First-principles data

r²SCAN predicts that BaZn₂(SeO₃)₂Cl₂ (R3̄m) has a volume of 16.6 Å³ per atom.

r²SCAN predicts that KSr2NpO5 (Immm) has a volume of 17.7 Å³ per atom.

r²SCAN+rVV10 gives SrAgTeI (R3̄m) a volume of 34.8 Å³ per atom.

r²SCAN gives Mg4Ag5Ga2 (C2/m) a volume of 17.8 Å³ per atom.

r²SCAN predicts that CaBiF₅ (P2₁/c) has a volume of 14.8 Å³ per atom.

r²SCAN predicts that Ba4Al3Sn (Pmm2) has a volume of 38.9 Å³ per atom.

r²SCAN+rVV10 gives Ag₅NpBr₁₂ (P1̄) a volume of 28.4 Å³ per atom.

r²SCAN+U+rVV10 gives TlBiMn₂Cl₈ (P1̄) a volume of 27.6 Å³ per atom.

r²SCAN+U gives MnIn₂TiO₆ (R3) a volume of 11.8 Å³ per atom.

r²SCAN gives Cs₂(UO₂)₂(SO₄)₃ (P4̄2₁m) a volume of 16.7 Å³ per atom. When it is measured, the volume is 16.30 Å³/atom (150 K, diffraction).

r²SCAN+rVV10 predicts that Sr6PS4 (Cmcm) has a volume of 29.0 Å³ per atom.

r²SCAN gives FeCo2Ir (Fm-3m) a volume of 12.4 Å³ per atom.

r²SCAN+U+rVV10 gives MgVBr₄ (P2/m) a volume of 26.0 Å³ per atom.

r²SCAN predicts that Na₂Cu₃Ge₄O₁₂ (P1̄) has a volume of 12.2 Å³ per atom. Measurements on Na2Cu3Ge4O12 (P-1) find a volume of 12.12 Å³/atom (298 K, diffraction).

r²SCAN predicts that RhGa₂ (Cmcm) has a volume of 15.1 Å³ per atom.

r²SCAN+rVV10 gives Cs₃SnGe₂Br₉ (P3̄m1) a volume of 34.8 Å³ per atom.

r²SCAN predicts that AgPdF₄ (C2/c) has a volume of 14.2 Å³ per atom.

r²SCAN+rVV10 gives La₆Os₂PtBr₃ (C2/m) a volume of 29.5 Å³ per atom.

r²SCAN gives La3Al2Sn4 (C2/m) a volume of 27.6 Å³ per atom.

r²SCAN+rVV10 predicts that Zn₄MnTe₅ (I4̄) has a volume of 28.7 Å³ per atom.

r²SCAN+U+rVV10 gives NaCu₂RuCl₈ (P1̄) a volume of 22.1 Å³ per atom.

r²SCAN+U gives Ba₂Mn₃O₈ (C2/m) a volume of 13.6 Å³ per atom.

r²SCAN predicts that Sr₃MnN₃ (Cmcm) has a volume of 17.9 Å³ per atom.

r²SCAN gives ZrMn₂GeC (Cmcm) a volume of 13.8 Å³ per atom.